DFT results

PBEsol predicts that PdCrO2 (C2/m) (+2% biaxial strain in the (001) plane, other dimensions held) has a near-Fermi-level density of states (DOS, window half-width ≈ 0.4 eV) of 0.335 states/eV per atom, a largest local magnetic moment (spin contribution) of 2.592 Bohr magnetons, an energy relative to the unstrained structure of 8.475 meV/atom and an average of the two in-plane principal stresses (tension taken as positive) of 6.469 GPa. As measured, unstrained PdCrO2 (delafossite, R-3m) has an ordered moment of 2.2 μB (single crystal, for Cr, 2 K, single-crystal neutron diffraction).

PBE predicts that δ-WC (+1.5% biaxial strain in the (0001) plane) has a near-Fermi-level density of states (DOS, window half-width ≈ 0.2 eV) of 0.159 states/eV per atom, a Fermi velocity averaged over the Fermi surface of 4.955 10⁵ m/s, an energy relative to the unstrained structure of 12.35 meV/atom and an average of the two in-plane principal stresses (tension taken as positive) of 12.16 GPa.

PBE gives MgZnSi2N4 (P21) (-1.5% uniaxial strain along [001]) a me* of 0.35 m₀.

r2SCAN gives Cu3BiPAs2 (P-6m2) a formation energy per atom of 0.6 eV/atom.

LDA gives rocksalt GeTe (Fm-3m) a volume of 25 Å³ per atom. In the lab, GeTe (Fm-3m) shows a volume of 26.81 Å³/atom (diffraction).

PBE gives CdSnO3 (C2/m) (-2% biaxial strain in the (010) plane) a lattice constant a of 13.69 Å, a b of 3.381 Å, a lattice constant c of 6.368 Å, a mass per unit volume of 6.524 g/cc, an average nearest-neighbor distance ⟨dNN⟩ of 2.057 Å and a shortest center-to-vertex distance in the Cd coordination polyhedron of 2.145 Å. When unstrained CdSnO3 (perovskite type, Pnma) is measured, the density is 7.615 g/cm³ (X-ray cell volume).

LDA gives laurionite (HPbOCl) (+2.25% shear strain between [001] and [010]) an energy relative to the unstrained structure of 0.188 meV/atom and a shear stress of 0.177 GPa.

PBE+U predicts that AlBiFe2O6 (R3) has a net magnetic moment μ of 0.0 Bohr magnetons per atom.

PBE gives LiCo6Ge3Si3 (P-6m2) (at 3 GPa) a volume of 12 Å³ per atom.

revPBE+D3(BJ) predicts that SnGeSSe3 (P3m1) (+2% uniaxial strain along [1-100]) (remark: doubtful: it relaxed to a cell whose proportions differ from the given one's by over 8%) has a volume of 23 Å³ per atom.

RPBE predicts that MgCu2-type ZrFe2 has a near-Fermi-level density of states (DOS, window half-width ≈ 0.2 eV) of 0.670 states/eV per atom, a spin polarization around the Fermi energy of -7.51 % and a largest local magnetic moment (spin contribution) of 1.949 Bohr magnetons. When ZrFe2 (Fd-3m) is measured, the ordered moment is 1.56 μB (MgCu2 type, for Fe).

LDA predicts that PbCdTe2 (P-6m2) has a volume of 38 Å³ per atom.

MACE-MPA-0+D3(BJ) (machine-learned potential) gives InAlO3 (R-3c) a volume of 10 Å³ per atom.

PBEsol predicts that PdPtSbI (P3m1) has a near-Fermi-level density of states (DOS, window half-width ≈ 0.2 eV) of 0.444 states/eV per atom and a Fermi velocity averaged over the Fermi surface of 4.686 10⁵ m/s.

rev-vdW-DF2 predicts that CoAgAl (I4mm) (+1.6% uniaxial strain along [001], other dimensions held) (remark: doubtful) has a near-Fermi-level density of states (DOS, window half-width ≈ 0.2 eV) of 0.483 states/eV per atom.

PBE gives Al5InN6 (P31m) (+3% biaxial strain in the (0001) plane) a lowest zone-center optical phonon frequency (negative if imaginary) of 169.1 cm⁻¹.

MACE-MPA-0+D3(BJ) (machine-learned potential) predicts that BiIn2GaO6 (R3) has a lowest zone-center optical phonon frequency (negative if imaginary) of 108.9 cm⁻¹.

WC gives RbCdF3 (Pm-3m) a me* of 0.42 m₀.

LDA gives In2GaAlO6 (R3) a calculated minimum direct energy gap of 1.933 eV.

PBEsol gives YScInN3 (P3m1) (+1.6% biaxial strain in the (10-10) plane, other dimensions held) an average nearest-neighbor distance ⟨dNN⟩ of 2.319 Å, a shortest center-to-vertex distance in the In coordination polyhedron of 2.337 Å and a longest In–neighbour distance in the first coordination sphere of 2.396 Å.

MACE-MPA-0 (machine-learned potential) predicts that MgCdSn2Se4 (Cmmm) (remark: without LO-TO splitting) has a top zone-centre optical mode of 187 cm⁻¹.

LDA gives Li6F5Br (P2/m) (at 2 GPa) a me* of 0.75 m₀.

WC predicts that Ni (Cmcm) (remark: doubtful: it includes the strain energy of another functional's geometry) has an energy relative to fcc of 221.3 meV/atom.

WC gives a nanosheet of BiSb5Te9 (+1% uniaxial strain along a shortest lattice vector) a reciprocal of the direction-averaged inverse hole effective mass of 0.722 m₀.

PET-OMAD-S+D3(BJ) (machine-learned potential) gives W3MoS3Se5 (Cm) a volume of 18 Å³ per atom.

r2SCAN gives Ba3Zr2S7 (I4/mmm) a formation energy per atom of -2.2 eV/atom.

PBE+D3(BJ) gives InGa3Te4 (P3m1) (+1.5% uniaxial strain along [1-100]) (remark: doubtful: the gap is so narrow that the bands may be crossed or inverted) a calculated bandgap of 0.1 eV.

r2SCAN predicts that HfZrTiN3 (P3m1) has a near-Fermi-level density of states (DOS, window half-width ≈ 0.4 eV) of 0.327 states/eV per atom.

LDA (VWN) gives wurtzite GaAs (P63mc) a calculated minimum direct energy gap of 0.247 eV. In the lab, GaAs (F-43m) shows a band gap of 1.42 eV (300 K, bulk).

LDA predicts that CrCoCl4 (Cmmm) (at 2 GPa) has a net magnetic moment μ of 0.2 Bohr magnetons per atom.

r2SCAN predicts that GaAl2As2Bi (P3m1) has a near-Fermi-level density of states (DOS, window half-width ≈ 0.2 eV) of 0.033 states/eV per atom, a GH of 35.46 GPa, a Young's modulus (Voigt–Reuss–Hill average) of 88.99 GPa, a C11 of 112.1 GPa, a C12 of 37.06 GPa and a C13 of 29.54 GPa.

RPBE gives LiSrGaP2 (I-4m2) a calculated minimum direct energy gap of 0.903 eV.